r2SCAN+D3(BJ) run on GaBrI₂ [P1̄, no. 2], at 4 gigapascals finished: cell volume per atom = 31.0 A^3/atom
DFT-PBEsol run on La₃YAs₄ [Cmmm, no. 65] finished: cell volume per atom = 27.3 A^3/atom
DFT-HSE06 run on MgCdHg₄Te₆ [P3m1, no. 156] finished: cell volume per atom = 35.1 A^3/atom
DFT-HSE06 run on PbMg₅Se₆ [C2/m, no. 12] finished: cell volume per atom = 22.0 A^3/atom
HSE06+D3(BJ) run on ordered Ta₃Te₁.₅S₀.₅ [Amm2, no. 38] finished: cell volume per atom = 19.7 A^3/atom
r2SCAN+rVV10 run on LaCuAuGe₂ [I4̄m2, no. 119] finished: cell volume per atom = 19.4 A^3/atom
optB88-vdW run on PtCd [P4/nmm, no. 129] finished: cell volume per atom = 17.9 A^3/atom
AM05 run on Zn2SiO4 [I-42d] finished: cell volume per atom = 11.3 A^3/atom; vs lab value: Zn2SiO4 (R-3): volume = 12.42 Å³/atom (diffraction)
DFT-HSE06 run on Tl₂MnCl₅Br [I4mm, no. 107] finished: cell volume per atom = 28.1 A^3/atom
vdW-DF3-opt2 run on Hg2GeTe4 [I-4] finished: cell volume per atom = 32.8 A^3/atom
DFT-HSE06 run on Ti₃Mo₃N₄ [P4mm, no. 99] finished: cell volume per atom = 10.8 A^3/atom
DFT-PBEsol run on Sc2ZrGaC [P4/mmm] finished: cell volume per atom = 17.4 A^3/atom
DFT-PBEsol run on K2AgNbO4 [I-4] finished: cell volume per atom = 18.9 A^3/atom
DFT (LDA) run on LuScTa₂O₈ [I4̄m2, no. 119] finished: cell volume per atom = 13.1 A^3/atom
DFT-PBEsol run on ScIrCo4 [F-43m] finished: cell volume per atom = 12.3 A^3/atom
PBEsol+D3(BJ) run on ordered Cs₀.₆Li₀.₄I [Imm2, no. 44] (remark: doubtful: it relaxed to a cell whose proportions differ from the given one's by over 8%) finished: cell volume per atom = 37.4 A^3/atom